Al4Mo [Im-3m] by r2SCAN → formation energy -0.05 eV per atom
ZnNdCsTe3 [Cmcm] by r²SCAN+rVV10 → volume 37.2 Å³ per atom; vs measured: volume 36.83 Å³/atom (153 K, diffraction)
KBH4 [P42/nmc] by r2SCAN → magnetic moment 0.00 μB per atom
AlCrF5 [P-1] by r²SCAN+U → density 3.17 g/cm³, energy above competing phases 35 meV/atom
GaIn3S4 [Cm] by r2SCAN → volume 26.2 Å³ per atom
elpasolite YKCs2F6 by HSE06 → theoretical least direct gap 8.61 eV, density 3.91 g/cm³, energy above competing phases -16 meV/atom
Be7Cu2Te8 [Pm] by r2SCAN → formation energy -0.34 eV per atom
CoSm2BaO5 [Immm] by PBE → volume 14.6 Å³ per atom; vs measured: volume 14.54 Å³/atom (diffraction)
SrH2 [Fm-3m] by QSGW → theoretical band gap 4.17 eV
LiLuWO5 [P21/c] by HSE06 → theoretical least direct gap 5.44 eV, density 7.53 g/cm³
WOsLiO6 [P42nm] by r²SCAN+rVV10 → magnetic moment 0.00 μB per atom
AlPt2K [P63/mmc] by r2SCAN → bulk modulus 38 GPa